Within SCAN, ordered Hf₀.₅Ti₀.₅Se₂ in P2₁/m, no. 11 is found to have a calculated smallest direct gap of 0.613 eV.
TaW₅N₆ in Pm, no. 6 ((001)-plane biaxial strain: +0.8%) was studied in DFT (r2SCAN), where its lattice constant a equals 5.816 Å, its lattice constant b equals 2.894 Å, its lattice constant c equals 7.567 Å, its density equals 15.70 g/cm³, its mean distance to the nearest neighbour equals 2.180 Å and its shortest distance from W to its first shell of neighbours equals 2.157 Å.
Within DFT (r2SCAN), an ultrathin sheet of HfTe₅ (biaxial strain ε∥ = +1.5%) (remark: doubtful) is found to have a work function of 4.54 eV.
NbRu in Cmmm was studied in DFT-PBEsol, where its density equals 10.42 g/cm³, its mean distance to the nearest neighbour equals 2.643 Å, its lattice constant a equals 3.261 Å, its lattice constant b equals 4.558 Å, its lattice constant c equals 4.159 Å and its shortest distance from Ru to another atom equals 2.643 Å.
Within HSE06@PBE, ordered Al₀.₂₅In₀.₇₅P in P-43m, no. 215 is found to have a calculated band gap of 2.03 eV. In experiments on Al0.25In0.75P (alloy, P63mc), the band gap is 2.05 eV (nanostructure, 300 K, cathodoluminescence).
Within HSE06@PBE, Li₂ZrWO₆ in R3, no. 146 is found to have a calculated band gap of 5.03 eV.
Within DFT-PBE, GaAlP2 in P3m1 (+1.2% biaxial strain in the (11-20) plane) is found to have a volume of 21.2 Å³/atom.
In₂Ga₂P₃As in Cm, no. 8 was studied in DFT-PBE, where its calculated smallest direct gap equals 0.308 eV.
cubic SrTiO3 in Pm-3m (+1.5% biaxial strain in the (001) plane) was studied in GW (G0W0@PBE), where its calculated band gap equals 3.19 eV. In the lab, unstrained SrTiO3 (Pm-3m) shows a band gap of 3.2 eV (bulk).
InGaAl₂P₄ in Pmm2, no. 25 was studied in DFT (LDA), where its energy of formation equals -0.47 eV/atom.
A sheet of Al4TeSeS2 was studied in DFT-PBE, where its mean distance to the nearest neighbour equals 2.397 Å, its height between the outermost atoms equals 5.169 Å, its lattice constant a equals 3.773 Å, its lattice constant b equals 6.489 Å and its mean distance from the Al site to its 4 nearest neighbours equals 2.491 Å.
Within PET-OMat-S (machine-learned potential), A15 Zr3Au in Pm-3n is found to have a lowest optical phonon at the zone centre (negative if imaginary) of 83.13 cm⁻¹.